DFT results

At the AM05 level, rocksalt HfC (+1.5% biaxial strain in the (110) plane) shows a mean density of states in a window of roughly ±0.2 eV centred on EF of 0.146 states/eV per atom. At the rev-vdW-DF2 level, Sn₂GePb (Pm) shows a volume of 34 A^3/atom. According to LDA, CdGeSb₂Se₅ (P3m1) (-0.5% biaxial strain in the (0001) plane) has a calculated E_gap of 0.2 eV. At the GLLB-SC level, MoWO6 (P4mm) shows a calculated smallest valence-to-conduction band gap at the same k-point of 1.500 eV. According to LAK, a free-standing 2D crystal of AlS (on the lattice of AlSe) has an electron affinity (EA) of 3.3 eV. At the PBEsol level, MnFePtCo (P4mm) (-1.2% biaxial strain in the (100) plane) (remark: doubtful) shows a calculated E_gap of 0.0 eV. At the r2SCAN level, a sheet of MnCl2 shows an electron affinity (EA) of 3.9 eV. At the PBE level, Ti₂PbSrO₆ (Pmm2) (+3.6% uniaxial strain along [010]) shows a length of lattice vector b of 7.955 angstrom and an average nearest-neighbour interatomic distance of 2.026 angstrom. According to EAM (force field), MoW (Cmmm) (+2% biaxial strain in the (010) plane) (remark: without LO-TO splitting) has an ω_max(Γ) of 250 1/cm. According to PBEsol, CdSbAlS₄ (I4̄) (at 6 GPa) has a volume of 21 A^3/atom. According to PBE, Ni₂LaP₂ (I4/mmm) (-1% uniaxial strain along [110]) has a mean transverse normal strain of 0.339 %. At the r2SCAN level, BiFeSr₂O₆ (I4/mmm) shows a magnetic moment of 0.0 Bohr magnetons per atom. At the rSCAN level, a free-standing 2D crystal of InSbSTe₂ (remark: doubtful) shows an electron affinity (EA) of 5.0 eV. According to PBE, BiSbTe4 (C2/m) (remark: doubtful: it includes the strain energy of another functional's geometry) has a ΔHf of 0.0 eV atom⁻¹. According to PBEsol, Sn2GeSi2 (R3m) has a volume of 26 A^3/atom. At the PBEsol level, Al₃NiRhIr (P4mm) shows a volume of 13 A^3/atom. At the PBE level, Sb₄OSe₄Te (Cm) (remark: doubtful: it includes the strain energy of another functional's geometry) shows a ΔHf of -0.3 eV atom⁻¹. According to PBEsol, Co₆NbTa (P6̄m2) has a lattice parameter a of 5.098 angstrom, a cell parameter along the c axis of 4.093 angstrom, a density of 11.31 g/cm^3, an average nearest-neighbour interatomic distance of 2.448 angstrom, a minimum first-shell distance around Nb of 2.550 angstrom and a longest center-to-vertex distance in the Nb coordination polyhedron of 2.566 angstrom. Experimentally, unstrained Cu2O (cuprite, Pn-3m) has a highest zone-centre phonon of 605 cm⁻¹ (single crystal, infrared reflectance with Kramers-Kronig transformation). According to rigid-ion Morse (force field), Cu₂O (Pn3̄m) (+2.4% biaxial strain in the (110) plane) (remark: without LO-TO splitting) has an ω_max(Γ) of 693 1/cm. Measurements on CuLi2P (P-3m1) find a volume of 13.68 Å³/atom (diffraction). At the vdW-DF-cx level, CuLi₂P (Fm3̄m) shows a volume of 12 A^3/atom. At the rev-vdW-DF2 level, Re₄Se₃Te₅ (Pm) shows a calculated E_gap of 0.0 eV. According to LDA, AlInScN₃ (P3m1) has an orientationally averaged electronic relative permittivity εr,∞ of 8.263, a zero-frequency electronic refractive index (directional average) of 2.874 and an optical birefringence (extraordinary minus ordinary) of -0.009. At the optB88-vdW level, MoTi₂NbS₈ (P6̄m2) (-1.6% uniaxial strain along [11-20]) shows a mean density of states in a window of roughly ±0.4 eV centred on EF of 0.374 states/eV per atom. According to r2SCAN, Ba2ZrS4 (I4/mmm) (-1% biaxial strain in the (001) plane) has a calculated smallest valence-to-conduction band gap at the same k-point of 1.027 eV.